Computed values

Formula, Space group, Case, Method, Remark, Result, measured
Ti3Si, Pm-3m, -, MS-B86bl, -, formation energy -0.42 eV/atom, -
CuYBaSe3, Cmcm, -3% biaxial strain parallel to (001), r2SCAN meta-GGA, without LO-TO splitting, highest zone-center phonon frequency 215 cm-1, -
PtNb2V, P4_2/mmc, -, HSE06 hybrid DFT, -, net magnetic moment 0.25 μB/atom, -
AlIr2Ti, I4/mmm, -, DFT-LDA, -, formation energy -0.96 eV/atom, -
YIr, P63/mmc, -, DFT (PBEsol), -, "elastic constant C13 112.6 GPa; elastic constant C33 213.9 GPa; elastic constant C44 45.35 GPa; Drude plasma energy (along c) 6.959 eV; resistivity times mean free path, ρλ (mean over directions) 10.04 10⁻¹⁶ Ω m²; resistivity times mean free path, ρλ (in the basal plane) 15.63 10⁻¹⁶ Ω m²", -
ordered Mg0.25Zn0.75S0.25Se0.75, P3m1, -, r2SCAN meta-GGA, without LO-TO splitting, highest zone-center phonon frequency 339 cm-1, -
TaSc2LiO6, R3, -, optPBE-vdW, -, volume 11.8 Å³/atom, -
L12 MnNi3, Pm-3m, +2% uniaxial strain along [001], r²SCAN+rVV10, -, net magnetic moment 1.38 μB/atom, unstrained Ni0.75Mn0.25 (Pm-3m): saturation moment per atom = 1.02 μB (atomically ordered)
MgIrP, P-6m2, -, TM, doubtful, mean Fermi velocity 5.705 10⁵ m/s, -
In3AlN2SbP, Cm, -, HSE06 hybrid DFT, -, formation energy 0.00 eV/atom, -
Sc2Lu2S3O4, Amm2, -, optB86b-vdW, -, calculated band gap 1.93 eV, -
ordered In0.25Ga0.25Al0.5P, P3m1, -, PET-MAD-S 1.6 (machine-learned potential), -, formation energy -0.56 eV/atom, -
CsHF, C2/m, under uniaxial strain of -0.75% in the [100] direction, PET-OMAD-S (machine-learned potential), -, volume 22.4 Å³/atom, -
NiAs-type niobium monosulfide, -, -3% biaxial strain parallel to (10-10), MACE-MPA-0 (machine-learned potential), without LO-TO splitting, highest zone-center phonon frequency 404 cm-1, -
InLiNa2Br2Cl4, P1, under uniaxial strain of +1.6% in the [100] direction, r2SCAN meta-GGA, -, calculated smallest direct gap 3.934 eV, -
2H delafossite silver aluminate, -, applied [11-20]–[0001] shear of +2.25%, DFT (PBEsol), -, calculated band gap 1.53 eV, unstrained AgAlO2 (Pna21): band gap = 2.95 eV (powder)